{"compound": "Na4SrAs2", "space_group": "R-3m", "method": "DFT-PBEsol", "calculated energy gap [eV]": 0.4}
{"compound": "Ag5FCl4", "space_group": "I4/mmm", "method": "vdW-DF2", "calculated energy gap [eV]": 0.5}
{"compound": "Ca3GeO", "space_group": "Imma", "system": "under uniaxial strain of +2.25% in the [010] direction, other dimensions fixed", "method": "r2SCAN50", "calculated energy gap [eV]": 2.4, "measured": "Ca3GeO (Imma): optical gap 0.8 eV (from a Tauc plot for a direct gap, at room temperature, by diffuse reflectance, on a pressed powder)"}
{"compound": "TiSiC2", "space_group": "P63mc", "system": "+1.5% uniaxial strain along [11-20]", "method": "GW (G₀W₀@PBE)", "calculated energy gap [eV]": 1.6}
{"compound": "ordered Ba0.75Ca0.25Se", "space_group": "P4/mmm", "method": "DFT (LDA)", "calculated energy gap [eV]": 1.6}
{"compound": "C16H11BrO", "space_group": "P21/c", "system": "under 0.5 GPa pressure", "method": "HSE06+D3", "calculated energy gap [eV]": 2.7}
{"compound": "n-decane (C10H22)", "system": "under 2 GPa pressure", "method": "HSE06+D3", "calculated energy gap [eV]": 8.2}
{"compound": "Mn-Au-Ag compound MnAu6Ag2", "space_group": "C2/m", "system": "(100) plane strained biaxially by +1.2%", "method": "PBEsol+DMFT", "calculated energy gap [eV]": 0.0}
{"compound": "C3H6CrN2O6", "space_group": "P21/m", "system": "under 1 GPa pressure", "method": "DFT (LDA)", "calculated energy gap [eV]": 1.3}
{"compound": "Ti2Mn2Co2GaAl", "space_group": "P-4m2", "method": "PBEsol+DMFT", "calculated energy gap [eV]": 0.0}
{"compound": "LaAlTa2O8", "space_group": "P2", "method": "PBE0", "calculated energy gap [eV]": 6.0}
{"compound": "Na4K2I5Cl", "space_group": "C2/m", "method": "HSE12", "calculated energy gap [eV]": 4.8}
{"compound": "KMn2H7", "space_group": "Cmmm", "method": "DFT-HSE06", "calculated energy gap [eV]": 0.0}
{"compound": "scandium zirconium tin oxide (Sc6ZrSnO2)", "space_group": "Cm", "method": "DFT-HSE06", "calculated energy gap [eV]": 0.0}
{"compound": "Ac2HfN2Se2", "space_group": "I4/mmm", "system": "on the lattice of Ac2HfN2S2", "method": "revTPSS", "calculated energy gap [eV]": 1.0}
{"compound": "titanium vanadium chromium nitride (TiV2CrN4)", "space_group": "Imma", "system": "Imma site ordering, fraction of unlike pairs = 62%", "method": "PBEsol+DMFT", "calculated energy gap [eV]": 0.0}